Calculated properties

A neutral Se-on-Hg antisite in Tl2HgSe2 [P21/c] (30-atom cell) was studied in GAM, where its computed largest energy gap near the Fermi level equals 0.545 eV and its computed HOMO-LUMO energy gap ΔEHL equals 0.000 eV.
Within hybrid DFT (HSE06), Ni substituting for V in MgVO3 [Cmcm] (25% Ni) (remark: doubtful: the cells may be in different spin or electronic states, so their differences needn't come from the stated change) is found to have a computed largest energy gap near the Fermi level of 1.150 eV, a computed HOMO-LUMO energy gap ΔEHL of 0.203 eV and a total spin moment per cell of 3 Bohr magnetons.
Within DFT (LDA), Cs₃Cl₂Br [P3̄m1, #164] is found to have a computed largest energy gap near the Fermi level of 4.135 eV and a computed HOMO-LUMO energy gap ΔEHL of 4.135 eV.
Ni substituting for Ge in α-quartz GeO2 [P3121] (11.1% Ni) was studied in DFT (LDA) (remark: doubtful), where its computed largest energy gap near the Fermi level equals 1.337 eV. Experiment gives undoped GeO2 (hexagonal, quartz type, P3121) a band gap of 6.6 eV.
Within DFT (LDA), Al₃GaIn₄P₈ [Pm, #6] is found to have a computed largest energy gap near the Fermi level of 0.859 eV and a computed HOMO-LUMO energy gap ΔEHL of 0.859 eV.
Within MN12-SX, a neutral S-on-Te antisite (site 2 of 4) in Cd8STe7 [Amm2] (32-atom cell) is found to have a computed largest energy gap near the Fermi level of 1.059 eV and a computed HOMO-LUMO energy gap ΔEHL of 1.059 eV.
Bismuth replacing selenium in CdMgSe₂ [P4̄m2, #115] (1 out of 16) was studied in DD-RSH-CAM (remark: doubtful), where its computed largest energy gap near the Fermi level equals 1.398 eV.
Within hybrid DFT (HSE06), lithium replacing zinc in Zn₂Cu₂Sr₃Sb₄ [P3̄m1, #164] (1 out of 6) is found to have a computed largest energy gap near the Fermi level of 0.449 eV and a computed HOMO-LUMO energy gap ΔEHL of 0.000 eV.
Within HSE06+D3(BJ), GaInSeTe [P6₃mc, #186] is found to have a computed largest energy gap near the Fermi level of 1.174 eV and a computed HOMO-LUMO energy gap ΔEHL of 1.174 eV.
Hg substituting for Ag (site 1 of 3) in Y3Ag4InS8 [C2/m] (1 in 8) was studied in DFT (r2SCAN) (remark: doubtful: the moment doesn't fit the electron count, so bands are partly filled on this k-mesh), where its computed largest energy gap near the Fermi level equals 1.245 eV and its computed HOMO-LUMO energy gap ΔEHL equals 0.000 eV.
cubic Mg₂Ge was studied in DFT (r2SCAN), where its computed largest energy gap near the Fermi level equals 0.433 eV and its computed HOMO-LUMO energy gap ΔEHL equals 0.433 eV. Measurements on Mg2Ge (Fm-3m) find a band gap of 0.54 eV (polycrystal).
Within hybrid DFT (HSE06), a neutral vacant gallium site in Ga₂InScN₄ [C2/m, #12] (supercell of 32 atoms) (remark: doubtful: the moment doesn't fit the electron count, so bands are partly filled on this k-mesh) is found to have a computed largest energy gap near the Fermi level of 2.232 eV, a computed HOMO-LUMO energy gap ΔEHL of 0.000 eV, a total spin moment per cell of 2.251 Bohr magnetons and a maximum local spin moment of 0.515 Bohr magnetons.
Tin replacing indium in AlGa₂InAs₄ [Pmm2, #25] (1 out of 4) was studied in hybrid DFT (HSE06), where its computed largest energy gap near the Fermi level equals 0.944 eV and its computed HOMO-LUMO energy gap ΔEHL equals 0.000 eV.
Within WC, gallium replacing germanium (site 1 of 2) in HgAg₄Ge₂S₇ [Cc, #9] (1 out of 4) is found to have a computed largest energy gap near the Fermi level of 0.517 eV and a computed HOMO-LUMO energy gap ΔEHL of 0.000 eV.
Ga5AlP4As2 [Cm] was studied in TASK, where its computed largest energy gap near the Fermi level equals 2.266 eV and its computed HOMO-LUMO energy gap ΔEHL equals 2.266 eV.
Neutral gold on the selenium site (next to 3 Au, 2 Ba and 1 Sc) in AuScBaSe₃ [P2₁/m, #11] (supercell of 24 atoms) was studied in hybrid DFT (HSE06), where its computed largest energy gap near the Fermi level equals 0.456 eV and its computed HOMO-LUMO energy gap ΔEHL equals 0.000 eV.
Within HISS+SOC, neutral selenium on the lead site (site 2 of 2) in Sn₂Pb₂MgSe₅ [Imm2, #44] (supercell of 30 atoms) is found to have a computed largest energy gap near the Fermi level of 0.667 eV and a computed HOMO-LUMO energy gap ΔEHL of 0.667 eV.
Ti substituting for Si in CuSiO3 [Pmma] (12.5% Ti) was studied in mBEEF (remark: not the ground state), where its computed largest energy gap near the Fermi level equals 1.475 eV and its computed HOMO-LUMO energy gap ΔEHL equals 1.475 eV. Experiment gives undoped CuSiO3 (dehydrated dioptase, R-3) a band gap of 3.52 eV (powder, 300 K, UV-VIS reflectance).
Within SOGGA11-X, Cd₂Ge₂PAs₃ [C2, #5] is found to have a computed largest energy gap near the Fermi level of 2.272 eV and a computed HOMO-LUMO energy gap ΔEHL of 2.272 eV.
Within DFT-PBEsol, MgKRbCl₄ [I4mm, #107] is found to have a computed largest energy gap near the Fermi level of 4.839 eV and a computed HOMO-LUMO energy gap ΔEHL of 4.839 eV.
A neutral Be vacancy in zinc-blende BePo [F-43m] (32-atom cell) was studied in hybrid DFT (HSE06), where its computed largest energy gap near the Fermi level equals 2.033 eV and its computed HOMO-LUMO energy gap ΔEHL equals 0.000 eV.
Within r2SCAN+rVV10, a neutral vacant chromium site (4-fold site) in CrRbCl₃ [P1̄, #2] (supercell of 30 atoms) (remark: not the ground state) is found to have a computed largest energy gap near the Fermi level of 0.651 eV and a computed HOMO-LUMO energy gap ΔEHL of 0.493 eV.
Tl substituting for In in InPb2I5 [Fmmm] (1 in 4) was studied in MN15, where its computed largest energy gap near the Fermi level equals 3.987 eV and its computed HOMO-LUMO energy gap ΔEHL equals 3.987 eV.
Ca substituting for Y in YF3 [P-3c1] (1 in 6) was studied in DFT (LDA), where its computed largest energy gap near the Fermi level equals 7.469 eV and its computed HOMO-LUMO energy gap ΔEHL equals 0.000 eV.